Computed values

r²SCAN run on tetragonal Na1 O4 Rb2 Tc1 [I4̄] finished: V/N = 18.3 Å³/atom
rVV10 run on triclinic Hf1 S2 Se6 Ti1 Zr2 [P1] finished: V/N = 24.4 Å³/atom
r²SCAN run on orthorhombic YInO₃, +3% (001) biaxial strain finished: V/N = 13.3 Å³/atom; vs experiment: unstrained YInO3 (P63cm): volume 13.86 Å³/atom (diffraction)
PBEsol run on tetragonal Ba2 P1 [I4/mmm] finished: V/N = 33.6 Å³/atom
SOGGA run on tetragonal Mg1 Pd6 Y1 [P4/mmm] finished: V/N = 15.6 Å³/atom
PBEsol run on antiperovskite La3AlN [Pm-3m] finished: V/N = 25.5 Å³/atom
HSE06 run on orthorhombic In1 N5 Sc3 Y1 [Imm2] finished: V/N = 12.2 Å³/atom
OFR2 run on monoclinic Nb2 Ta3 [C2/m] finished: V/N = 17.8 Å³/atom
r²SCAN run on rhombohedral Bi1 F6 Tl1 [R3̄], +2.4% (101̄0) biaxial strain finished: V/N = 17.8 Å³/atom
r²SCAN run on CsCl-type CoSi [Pm-3m], -2.25% biaxial strain in the (001) plane finished: V/N = 10.4 Å³/atom
MS-PBEl run on tetragonal Ga1 Lu1 Na2 S4 [I4̄] finished: V/N = 26.9 Å³/atom
r2SCAN+rVV10 run on trigonal S5 Se1 Sn1 Zr2 [P3m1] finished: V/N = 23.3 Å³/atom